When InBN2 (P-4m2) is calculated with DFT (PBEsol), the V/N is 9.9 Å3/atom.

We ran PET-OMat-S (machine-learned potential) on Sc2GaAl2N5 (Imm2) and found that its isotropic shear modulus μ (Hill approximation) is 70.67 GPa, its VRH Young's modulus is 184.5 GPa, its ω_max(Γ) of the simulation cell is 705.4 cm-1, its Poisson's ratio (Voigt–Reuss–Hill average) is 0.305, its polycrystalline longitudinal sound velocity is 8.143 km/s and its vt (polycrystal) is 4.311 km/s.

When IrCo3Ni2 (P-3m1) is calculated with PET-OMat-S (machine-learned potential), the V/N is 11.7 Å3/atom.

When ordered ZrNCl₀.₅Br₀.₅ (R3m, No. 160) is calculated with hybrid DFT (HSE06), the computed band gap is 2.62 eV.

When the (11-20) surface of YInTeSe (R3m) (6.3 Å film) is calculated with DFT (PBEsol), the IP is 4.39 eV.

We ran DFT (PBEsol) on a (001)-oriented surface of rutile-type zirconia (4.8 Å thick film) and found that its surface energy σ is 2.17 J/m^2. In the lab, ZrO2 (monoclinic, P21/c) shows a mean surface energy of 2.9 J/m² (surface enthalpy, hydrated surface, averaged over facets, calorimetry on nanoparticles).

When fergusonite yttrium niobate is calculated with DFT (r2SCAN), the density is 5.527 g/cm3, the average nearest-neighbor distance is 1.952 Å, the lattice parameter a is 7.085 Å, the b is 10.98 Å, the unit-cell edge length c is 5.094 Å and the conventional-cell β is 131.8 °. In the lab, YNbO4 (C2/c) shows a density of 5.57 g/cm³ (β-fergusonite, calculated from cell) and a = 7.645, b = 10.999, c = 5.317 Å (structure refinement by Weitzel & Schröcke, on the paper's own axes).

When Sn substituting for Bi (site 2 of 3) in a sheet of In2SbBi (1 in 6) is calculated with DFT (PBEsol) (remark: doubtful), the work function is 4.69 eV.

We ran DFT (PBEsol) on AsFe₄S₄Sb₃ (P1, No. 1) and found that its density is 7.073 g/cm3, its average nearest-neighbor distance is 2.275 Å, its lattice parameter a is 5.788 Å, its b is 5.895 Å, its unit-cell edge length c is 5.904 Å and its average distance from Sb to its 4 nearest neighbors is 2.525 Å.

When a (010)-oriented surface of ordered NiGe₀.₅Si₀.₅ (Pmn2₁, No. 31) (15.8 Å thick film) is calculated with DFT (PBE), the work function is 4.37 eV.

When B1 holmium nitride is calculated with DFT (PBEsol) (remark: not the ground state), the magnetization M is 2.00 μ_B/atom. When it is measured, the saturation moment per atom is 4.6 μB (0 K).

When MgO (F-43m) is calculated with PBEsol+D3(BJ), the B0 is 124 GPa. Experiment gives MgO (Fm-3m) a bulk modulus of 163 GPa (300 K, adiabatic).

When a (110)-oriented surface of Mo₂TaW (Fm-3m, No. 225) (9.0 Å thick film) is calculated with optB88-vdW (remark: doubtful), the near-Fermi-level density of states (DOS, window half-width ≈ 0.2 eV) is 0.698 states/eV per atom.

When a freestanding sheet of AlBCO (P3m1, No. 156) (1-layer slab) is calculated with rev-vdW-DF2, the computed Eg^dir is 1.974 eV.

When a (10-10)-oriented surface of 6H-zinc sulfide (11.1 Å thick film) is calculated with HSE06@PBE, the IP is 5.90 eV. When ZnS (phase not stated) is measured, the ionisation energy is 7.5 eV (photothreshold).

We ran DFT (PBE) on a (11-20)-oriented surface of ordered Mg₀.₄Hg₀.₂Zn₀.₄Te (R3m, No. 160) (9.1 Å thick film) and found that its surface energy σ is 0.21 J/m^2.